Simulation summary

* Cs4BaSr3Sb3AsO12 (#143): r2SCAN lattice thermal conductivity along a at 300 K by the Boltzmann equation in r2SCAN 1.36 W/(m K), lattice thermal conductivity along b at 300 K by the Boltzmann equation in r2SCAN 1.36 W/(m K), lattice thermal conductivity along c at 300 K by the Boltzmann equation in r2SCAN 0.50 W/(m K), free path beyond which half of the heat is carried at 300 K by the Boltzmann equation in r2SCAN 20.3 nm, mean lattice thermal conductivity with one isotope of each element at 300 K by the Boltzmann equation in r2SCAN 1.07 W/(m K), lattice thermal conductivity in its best direction at 300 K by the Boltzmann equation in r2SCAN 1.36 W/(m K)
* K4Pr2Se2S5 (#3), gap: HSE06, wavelength: 589, thickness: 500: r2SCAN (remark: 4f levels left out) calculated Kane energy of the transition across the least direct gap 0.70 eV
* Ba2Sr2Bi3SnO12 (#146): r2SCAN+rVV10 volume 15 Å³ per atom
* MgSc5O8 (#216): r2SCAN resistivity at 300 K 52 μΩ cm
* Sr4Cu2O7 (#14): Boltzmann equation in r2SCAN+U share of the lattice thermal conductivity that is tunnelling between modes at 300 K by the Boltzmann equation in r2SCAN+U 10.00 %, ratio of the lattice thermal conductivity in r2SCAN+U at 300 K in the best direction to that in the worst 1.3, lattice thermal conductivity in r2SCAN+U at 300 K in the worst direction 3.31 W/(m K), mean width of the phonons, as a share of their frequency, in r2SCAN+U at 300 K 2.9 %, mean lattice thermal conductivity at 300 K by the Boltzmann equation in r2SCAN+U 3.77 W/(m K)
* AuAlTe2 (#122): r2SCAN+rVV10 net magnetic moment 0.0 μB per atom
* K2MgTiSi2 (#115), temperature: 300: PET-MAD, anharmonic (SCPH), static frequency at 300 K, on a structure that the potential relaxed and DFT didn't static frequency of the lowest optical mode at Γ at 300 K by SCPH in a learned potential 106 cm⁻¹
* SnB4S7 (#31): r2SCAN shear modulus 53 GPa, Young's modulus 123 GPa
* CaY3O2N2 (#12), (001) slab: r2SCAN surface energy 1.1 J/m²
* Co3Si8 (#221): time-dependent r2SCAN main peak of electron energy loss by TDDFT 20.0 eV
* CrAlB (#63), spin-orbit: if heavy: r2SCAN logarithmic mean energy of the phonons that couple 41.1 meV, product of λ and the phonons' mean square energy in r2SCAN, with any correction for spin-orbit coupling 298 meV²
* ordered Cs0.5Li0.5BeI1.5Br0.5Cl (#1): GW (G0W0@r2SCAN) calculated band gap 6.9 eV
* IrTe2 (P2/m): LDA volume 23 Å³ per atom [experiment: IrTe2 (C2): volume = 23.77 Å³/atom (100 K, diffraction)]
* AcAlS3 (#62): r2SCAN volume 21 Å³ per atom
* CuBe4Al (F-43m), spin-orbit: if heavy: phonons alone in r2SCAN, at 300 K phonon-limited resistivity at 300 K 8.31 μΩ cm, mean free path of electrons at 300 K in r2SCAN, with any correction for spin-orbit coupling 24.3 nm
* ordered Sr3.5Ca0.5Ta3VO12 (#155): r2SCAN density 7.24 g/cm³, energy above competing phases 41 meV/atom, cohesive energy 6.68 eV/atom, states at Fermi level 0.13 per eV per atom
* HgNbHS2 (#187): HSE06 calculated band gap 0.4 eV
* Pb2YRuO6 (#12): r2SCAN shear modulus 46 GPa, Young's modulus 124 GPa
* LiZnGaGeP2S2 (#113): HSE06 calculated band gap 2.6 eV
* Ti6ON (P-31c): r2SCAN, from the optical spectrum plasma energy of the free electrons 2.17 eV
* SnAs2 (#62): r2SCAN volume 27 Å³ per atom
* BS (C2/m), temperature: 300: r2SCAN+rVV10 share of the heat-carrying phonons' scattering that is by four-phonon collisions at 300 K by the Boltzmann equation in r2SCAN 1.8 %, free path beyond which half of the heat is carried at 300 K by the Boltzmann equation in r2SCAN 277.6 nm
* Na2LiTaNb2O6 (#160): HSE06 calculated least direct gap 2.09 eV
* CsTaB2O6 (#31): r2SCAN+rVV10 calculated band gap 4.0 eV